VOF2 (P4mm, #99) (bands: r2scan) was studied in constrained RPA (on r2SCAN's bands without spin), where its on-site Coulomb repulsion U in the frontier d bands from constrained RPA equals 6.1 eV, its cRPA Hund's coupling J for the frontier d bands equals 0.44 eV, its frontier d-band interaction-to-bandwidth ratio U/W (cRPA) equals 1.07 and its ratio of the intersite electron-transfer energy cost to the hopping-induced orbital broadening equals 3.78.
NbCs3S4 (Pnma, #62) was studied in r2SCAN+rVV10, where its V/N equals 35.3 Å3/atom.
The (221) surface of La3Al (Pm-3m) was studied in r²SCAN, where its E_vac − E_F equals 2.73 eV.
Os2Yb (P6_3/mmc, #194) was studied in r²SCAN, where its formation energy equals -0.22 eV atom⁻¹.
Pb2OsBr6 (Fm-3m) was studied in HSE06, where its calculated min. direct gap equals 0.24 eV.
Within r²SCAN, CdAuSi3As5 (P1, #1) is found to have a magnetic moment per atom of 0.00 μB/atom.
Within r²SCAN, LiCoH3 (Pm-3m) is found to have a formation energy of -0.24 eV atom⁻¹.
Within r²SCAN, Mn5Ni2Mg5O7 (P4/mmm, #123) (remark: the magnetic order is undecided) is found to have a magnetic moment per atom of 0.24 μB/atom.
Within a study of an altermagnet's splitting in HSE06 (with r2SCAN+U's k-mesh correction), NaCoMoO4(OH) (Cc) is found to have a HSE06-calculated average altermagnetic (AM) splitting of opposite-spin bands of 0.028 eV.
Within r²SCAN, Y3CoPd2Pb3 (P-62m) is found to have a crystal density of 9.84 g/cm^3, a ΔE vs. competing phases of 52 meV atom⁻¹, a cohesive energy (E_coh) of 4.39 eV atom⁻¹ and a density of states at the Fermi level of 0.40 per eV per atom.
Sr2LuGaO5 (Ima2) was studied in PBEsol, where its calculated min. direct gap equals 1.84 eV.
Experimentally, Cr2F5 (C2/c) has an ordered moment of 2.66 μB (for Cr, 2 K, neutron powder diffraction). Within PBE, Cr2F5 (Fmmm, #69) is found to have a max. atomic moment of 2.60 μB, a magnetization of 0.00 T and a min(E_non-FM) − E_FM of -160 meV per magnetic atom.
cubic AlKO2 was studied in r²SCAN, where its magnetic moment per atom equals 0.00 μB/atom.
PdSb2F12 (R-3, #148) was studied in r2SCAN+rVV10, where its reaction energy for F2 evolution equals 4.62 eV per molecule and its relative mass loss Δm/m_0 for the first F2 release step equals 13.1 %.
Within r²SCAN, FeMoF6 (R-3) is found to have a dimensionless magnetic hardness calculated self-consistently with r²SCAN of 0.00, a theoretical maximum BH product from self-consistent r2SCAN calculations of 0 kJ/m³ and a μ_0M (r2SCAN) of 0.22 T.
Within PBEsol, Li2CsAsS4 (I-42m, #121) is found to have a crystal density of 2.98 g/cm^3.